DFT results

## lanthanum monogermanide (LaGe) (No. 62)
PET-OMat-S (machine-learned potential) results
cell volume per atom: 27.1 Å³/atom
measured: LaGe (Cmcm): volume = 26.46 Å³/atom (diffraction)

## ZrZn<sub>2</sub>Ge (No. 123)
DFT-PBE results
cell volume per atom: 16.8 Å³/atom

## ordered Mg<sub>0.375</sub>Zn<sub>0.625</sub>O (No. 6), uniaxial strain ∥ [001]: +1%
DFT (r2SCAN) results
cell volume per atom: 11.9 Å³/atom

## YInF<sub>6</sub> (No. 123), -1.5% (110) biaxial strain
DFT (r2SCAN) results
cell volume per atom: 18.9 Å³/atom

## ordered Hf<sub>0.25</sub>Ti<sub>0.75</sub>O<sub>2</sub> (No. 21), +4.5% (010) biaxial strain
MACE-MPA-0+D3(BJ) (machine-learned potential) results
cell volume per atom: 12.6 Å³/atom

## PbFe2HfO6 (R3)
DFT-PBE results
cell volume per atom: 12.3 Å³/atom

## HfSnS<sub>4</sub> (No. 115)
MACE-MPA-0 (machine-learned potential) results
cell volume per atom: 22.1 Å³/atom

## TiSi<sub>3</sub>O<sub>8</sub> (No. 12)
PET-OMat-S (machine-learned potential) results
cell volume per atom: 8.7 Å³/atom

## Ir2Pt2GeSi (P3m1)
PET-OMat-S (machine-learned potential) results
cell volume per atom: 15.7 Å³/atom

## ε-silver vanadium oxide, uniaxial strain ∥ [001]: -1.5%
DFT-PBE results
cell volume per atom: 12.4 Å³/atom
measured: unstrained Ag2V4O11 (C2/m): volume = 12.13 Å³/atom (diffraction)

## HfZr<sub>6</sub>CN<sub>6</sub> (No. 8)
DFT (LDA) results
cell volume per atom: 11.7 Å³/atom

## HfTaS₃Se (P3m1)
r2SCAN+D3(BJ)-ATM results
cell volume per atom: 21.7 Å³/atom

## Y2AlAs3 (P-6m2)
DFT-PBE results
cell volume per atom: 23.4 Å³/atom

## delta-zirconium dihydride (No. 225)
PET-OMat-S (machine-learned potential) results
cell volume per atom: 9.3 Å³/atom
measured: ZrH2 (I4/mmm): volume = 9.13 Å³/atom (diffraction)

## RuCo2NiSi8 (R3m), -1% uniaxial strain along [0001]
DFT-PBE results
cell volume per atom: 13.4 Å³/atom

## PbSi<sub>5</sub>C<sub>5</sub>Sn (No. 156)
SevenNet-l3i5 (machine-learned potential) results
cell volume per atom: 13.7 Å³/atom